Computed values

LAK run on Sn4PbGeSi2 [Cm, no. 8] finished: electronic DOS in a window of about ±0.4 eV centered on the Fermi energy = 0.099 states/eV per atom
HISS run on Zr2Se [P63/mmc, no. 194] finished: theoretical band-gap energy = 0.0 eV
MS2 run on CsAgO2 [C2/c, no. 15] finished: theoretical band-gap energy = 1.8 eV
r²SCAN+rVV10 run on Ca2RhNiZn [Imm2], at 3 GPa finished: V/N = 18 Å3/atom
HSE06 run on NaLuO2 [P63/mmc, no. 194], uniaxial strain ε = +1% along [1-100] finished: theoretical minimum direct band gap = 5.254 eV
SOGGA run on Ti3Zn2Ge [P4/mmm, no. 123] finished: total magnetic moment per atom = 0.0 μ_B/atom
rVV10 run on CaIn2Cl4 [C2/m] finished: B_0 = 12 GPa
HSE06 run on Mo4InC2As [P-6m2, no. 187] finished: V/N = 14 Å3/atom
r²SCAN+D4 run on LiHTe [Ama2, no. 40] (remark: without LO-TO splitting) finished: highest phonon wavenumber at q = 0 (without LO–TO splitting) = 2085 1/cm
LDA run on Si5CGe4 [I-4m2, no. 119], pressure: 12 GPa finished: electronic DOS in a window of about ±0.2 eV centered on the Fermi energy = 0.076 states/eV per atom
LDA run on V3S2Se4 [P-3m1, no. 164], constrained to the Sn3S2Se4 lattice finished: electronic DOS in a window of about ±0.2 eV centered on the Fermi energy = 1.215 states/eV per atom, spin polarization P close to the Fermi level = 89.65 %, maximum local spin moment = 1.298 μB
HSE06 run on Ga5PAs4 [I-4m2] finished: theoretical band-gap energy = 1.6 eV; vs lab value: GaP0.2As0.8 (alloy, F-43m): band gap 1.65 eV (300 K, direct, electroreflectance)
PET-OMAD-S (machine-learned potential) run on In2Ga2AlP5 [R3m] finished: c44 = 31.14 GPa, polycrystalline Poisson's ratio ν (Hill average) = 0.289, empirically estimated Vickers hardness = 5.385 GPa, longitudinal sound speed in the polycrystalline material = 5.407 km s⁻¹, polycrystalline transverse sound velocity = 2.946 km s⁻¹, elastic-constant Debye temperature T_D = 347.8 K
SOGGA11 run on MgLa2HfO6 [R-3] finished: theoretical band-gap energy = 4.6 eV
PBEsol run on W3Te [Pm-3n] finished: V/N = 17 Å3/atom
PET-MAD-S 1.6 (machine-learned potential) run on Nb3WO6 [R3] (remark: doubtful: the cell is unstable against strain in DFT) finished: B_0 = 227 GPa
GW (G₀W₀@r²SCAN) run on BeZn2CdS4 [P-42m, no. 111], constrained to the BeZn2CdSe4 lattice finished: theoretical band-gap energy = 3.0 eV
HSE06 run on Li2CuSbS4 [I-4, no. 82] (remark: doubtful: it includes the strain energy of another functional's geometry) finished: E_f = -0.7 eV/atom
LDA run on Li2SnSe3 [Imm2, no. 44] finished: V/N = 24 Å3/atom; vs lab value: Li2SnSe3 (Cc): volume 25.08 Å³/atom (173 K, diffraction)
PBEsol run on GeSi2C3 [P3m1, no. 156], constrained to the TiSi2C3 lattice (remark: without LO-TO splitting) finished: highest phonon wavenumber at q = 0 (without LO–TO splitting) = 869 1/cm
HSE06 run on FrYSe2 [R-3m, no. 166], uniaxial strain ε = -1.6% along [11-20] finished: unit-cell parameter a = 4.258 Å, cell parameter along the c axis = 25.53 Å, density = 5.900 g/cm³, mean nearest-neighbour (NN) spacing = 3.078 Å, minimum first-shell distance around Fr = 3.647 Å, d_max from Fr to its first coordination shell = 3.650 Å
MACE-MPA-0 (machine-learned potential) run on TaRu2Pt [I-4m2, no. 119] finished: E_f = -0.4 eV/atom
r²SCAN0 run on ScSCl [P-6m2] finished: theoretical minimum direct band gap = 3.436 eV
PBEsol run on Ni2In [Fd-3m, no. 227] (remark: without LO-TO splitting) finished: highest phonon wavenumber at q = 0 (without LO–TO splitting) = 335 1/cm
HSE06+D3(BJ) run on HfZrSe2Te2 [P-3m1, no. 164] finished: V/N = 26 Å3/atom
PBEsol run on LaCu2Zn2B [P4/mmm] finished: B_0 = 108 GPa
r2SCAN run on In3Al2P4Sb [R3m, no. 160], (0001)-plane biaxial strain: +1.5% finished: lattice strain perpendicular to the (0001) planes = -0.788 %
r2SCAN run on LiAuH2 [R-3m] (remark: without LO-TO splitting) finished: highest phonon wavenumber at q = 0 (without LO–TO splitting) = 2055 1/cm
PBEsol run on CaScNi2Ga2 [P-3m1, no. 164] finished: V/N = 17 Å3/atom
PET-MAD-S 1.6 (machine-learned potential) run on MgHf2Zr [P4mm, no. 99] finished: c44 = 53.08 GPa, polycrystalline Poisson's ratio ν (Hill average) = 0.347, longitudinal sound speed in the polycrystalline material = 3.250 km s⁻¹, polycrystalline transverse sound velocity = 1.571 km s⁻¹, elastic-constant Debye temperature T_D = 186.2 K
HSE06 run on MnCuP4 [P2/m, no. 10] finished: electronic DOS in a window of about ±0.2 eV centered on the Fermi energy = 0.272 states/eV per atom, Voigt–Reuss–Hill shear modulus = 73.69 GPa, VRH Young's modulus = 190.3 GPa, polycrystalline Poisson's ratio ν (Hill average) = 0.291, longitudinal sound speed in the polycrystalline material = 7.089 km s⁻¹, polycrystalline transverse sound velocity = 3.846 km s⁻¹
r2SCAN run on Cu3AlS4 [I-42m, no. 121], +2.25% [001] uniaxial strain, lateral dimensions fixed finished: electronic DOS in a window of about ±0.2 eV centered on the Fermi energy = 0.709 states/eV per atom, energy relative to the unstrained structure = 3.220 meV/atom, uniaxial stress σ (positive in tension) = 2.549 GPa